DFT results

RbAgAuCl₆ (space group No. 1) / r²SCAN+rVV10 / volume: 28 Å³ per atom
Zr₈RhPd₃ (space group No. 123) / r²SCAN / interband ε2 (3 eV): 13 / interband ε2 (5 eV): 11
Y₄CoSe₃ (space group No. 13) / r²SCAN / electron density of states mass: 1.3 m_e / effective density of conduction states at 300 K: 3.7e+19 per cm³ / distance to the next conduction band of its spin: 0.02 eV / hole mass: 1.6 m_e / hole density of states mass: 2.9 m_e / effective density of valence states at 300 K: 1.2e+20 per cm³
C₁₆H₂₀ClNO₂ (space group No. 2) / r²SCAN+rVV10 shifted to the HSE06 gap / onset of direct absorption at 1 per μm: 4.58 eV / calculated onset above band gap: 0.02 eV / onset of direct absorption at 10 per μm: 4.58 eV / direct absorption at 589 nm: 0.00 per μm / efficiency of an ideal solar cell 0.5 μm thick by direct absorption: 0.0 %
Sc12Co6Ru (space group Im-3) / r²SCAN / volume: 18 Å³ per atom
AcBeGaO₄ (space group No. 82) / r²SCAN + SOC / valence spin splitting: 100 meV / conduction spin splitting: 0.00 meV
Cs₃Ce₂YS₆ (space group No. 12) / r²SCAN+rVV10 / volume: 31 Å³ per atom
In₂TiO₅ (space group No. 63) / HSE / calculated band gap: 4.2 eV
YRhBi (space group No. 189) / r²SCAN / interband ε2 (3 eV): 18 / interband ε2 (5 eV): 11
Ca₃Zn₃Al₈ (space group No. 71) / r²SCAN / interband ε2 (3 eV): 17 / interband ε2 (5 eV): 4.4
C12H10Cl2N6O8 (space group P-1) / r²SCAN+rVV10 / volume: 10 Å³ per atom [experimental value: volume = 11.01 Å³/atom (293 K, diffraction)]
Ba₂BiAs₂ (space group No. 71) / r²SCAN+rVV10 / plasma frequency: 3.92 eV / rms Fermi velocity: 7.32 ×10⁵ m/s / resistivity times mean free path: 25.4 ×10⁻¹⁶ Ω m² / lowest plasma frequency: 0.99 eV / highest plasma frequency: 5.94 eV / resistivity times mean free path along best axis: 11.8 ×10⁻¹⁶ Ω m²
Zr₃Ni₈Cu (space group No. 160) / r²SCAN / reflectance (450 nm): 56 % / reflectance (550 nm): 60 % / reflectance (633 nm): 63 % / reflectance (650 nm): 64 %
C₂H₇NO₃S (space group No. 14) / HSE / calculated band gap: 7.8 eV
pyrochlore Y₂Mn₂O₇ / r²SCAN+U / electron density of states mass: 1.0 m_e / effective density of conduction states at 300 K: 2.6e+19 per cm³ / distance to the next conduction band of its spin: 0.00 eV / distance to the conduction bottom of the other spin: 1.32 eV / hole mass: 1.8 m_e / hole density of states mass: 5.1 m_e
TiTaPdPt (space group No. 99) / r²SCAN / reflectance (450 nm): 51 % / reflectance (550 nm): 56 % / reflectance (633 nm): 56 % / reflectance (650 nm): 58 %
C₁₀H₉ClO₃ (space group No. 2) / r²SCAN+rVV10 / elastic constant (C11): 21.0 GPa / elastic constant (C12): 16.8 GPa / elastic constant (C13): 13.3 GPa / elastic constant (C22): 28.3 GPa / elastic constant (C23): 6.6 GPa / elastic constant (C33): 26.4 GPa
Ba₂Pd₃Au (space group No. 166) / r²SCAN / shear modulus: 25.1 GPa / Young's modulus: 68.0 GPa / Poisson ratio: 0.36 / density: 9.84 g/cm³ / hydrostatic bulk modulus: 78.0 GPa / universal anisotropy index: 0.46
Y₃ZrAl₈ (space group No. 160) / r²SCAN / energy of formation: -0.6 eV per atom
Th₂Ni₁₇ (space group No. 194) / r²SCAN / electrons per atom (filled shells, Th 6d): 3.1 / band centre from the Fermi level (filled shells, Th 6d): -3.25 eV / electrons per atom (filled shells, Th 5f): 0.7 / band centre from the Fermi level (filled shells, Th 5f): -2.04 eV / electrons per atom (filled shells, Ni 3d): 8.8 / band centre from the Fermi level (filled shells, Ni 3d): -2.12 eV
LiSnVCl6 (space group P-31c) / HSE / sizes of the largest moments within atomic spheres (V): 1.76 μB
Ag₄MgF₆ (space group No. 128) / r²SCAN / mean electron mass: 0.47 electron masses
Sc₆MgIr₅ (space group No. 71) / r²SCAN / states at the Fermi level: 0.35 per eV per atom
AgGaAl2 (space group P4/mmm) / r²SCAN / interband ε2 (3 eV): 9.4 / interband ε2 (5 eV): 1.8